DFT results

Formula & Space group & System & Functional & Mean atomic volume [Å³ per atom] & expt. \\
\hline
B1 YN & - & under uniaxial strain of +1.5% in the [001] direction & PET-OMAD-S (machine-learned potential) & 14.4 & unstrained YN (Fm-3m): volume 14.50 Å³/atom (diffraction) \\
Al$_{6}$AsPS$_{4}$ & C2/m & - & r2SCAN+SOC & 17.1 & - \\
HgZn$_{3}$STe$_{3}$ & P3m1 & (10$\bar{1}$0) biaxial strain, ε = +1.6% & DFT-HSE06 & 28.7 & - \\
CaB$_{2}$S$_{4}$ & Cccm & - & r2SCAN+D3(BJ)-ATM & 17.7 & - \\
Mg$_{4}$ZrAg intermetallic & P4/mmm & - & AM05+SOC & 20.4 & - \\
barium lutetium silver oxide Ba$_{2}$LuAgO$_{4}$ & P4/mmm & - & DFT-HSE06 & 19.6 & - \\
TaVSn$_{2}$ intermetallic & I4mm & - & HSE03 & 20.6 & - \\
BeZn4S5 & I-4m2 & +2.4% biaxial strain in the (001) plane & HISS & 18.8 & - \\
Cs$_{2}$TaOBrF$_{4}$ & I4mm & - & DFT-r2SCAN & 25.4 & - \\
Rb$_{3}$K$_{3}$TeS$_{2}$Se$_{3}$ & R3 & - & PET-MAD-S 1.6 (machine-learned potential) & 36.9 & - \\
Al$_{3}$BP$_{4}$ & R3m & - & optB88-vdW & 18.6 & - \\
Ga$_{2}$Al$_{2}$As$_{3}$Bi & Cmm2 & - & DFT (LDA) & 24.3 & - \\
SC16 GaAs & - & - & SevenNet-l3i5 (machine-learned potential) & 21.9 & GaAs (F-43m): volume 22.59 Å³/atom (diffraction) \\
Sb6S3Se2Te4 & Cm & at 4.5 GPa & rVV10 & 27.4 & - \\
alpha-NaN$_{3}$ & - & - & optPBE-vdW & 14.4 & - \\
PtPd$_{6}$Cu intermetallic & Fm$\bar{3}$m & - & DFT-r2SCAN & 14.6 & - \\